Simulation summary

Formula  Symmetry  System  observed  Theory  Remark  Theoretical energy band gap [eV]
BiScLuTe  P1  -  -  r2SCAN  -  0.00
Be2MgAs2  P-3m1  -  -  AM05  -  0.40
KBrI2  P6_3/mmc  -  -  GW (G₀W₀@r2SCAN)  -  4.04
Sn7STe6  R-3m  -  -  revPBE0+SOC  doubtful: the gap is so narrow that the bands may be crossed or inverted  0.12
bulk Janus 3R-MoSSe  -  +1.5% biaxial strain in the (0001) plane, other dimensions held  MoSSe (Janus 1H monolayer, P3m1): optical gap = 1.75 eV (monolayer, 77 K, photoluminescence)  r2SCAN+D3(BJ)  -  0.75
TaRu2Cu  I-4m2  on the lattice of TaRu2Pt  -  HSE06  -  0.00
MoInO4F  C2/m  at 6 GPa  -  HSE06  -  5.16
Al4Sr  I4/mmm  on the lattice of SrMg4  -  HSE12  -  0.00
BSi2As  I-42d  -  -  HSE06  -  0.64
Mg2BaAs2  I4/mmm  on the lattice of BaMg2P2  -  revTPSS  -  0.41
TaVC2  R-3m  -  -  rev-vdW-DF2  -  0.00
Rh2Ti  Cmmm  +1% biaxial strain in the (001) plane  -  HISS  -  0.00
TlHgCl  P4/nmm  -  -  r2SCAN  -  0.00
palladium selenate (PdSeO4)  C2/c  +1.2% uniaxial strain along [100]  -  DD-RSH-CAM  -  5.50
Al2Ga2In3As7  I-4m2  -  -  HSE06  -  1.10
Ga3La2Ca  P4/mmm  +2.4% uniaxial strain along [001]  -  LDA  -  0.00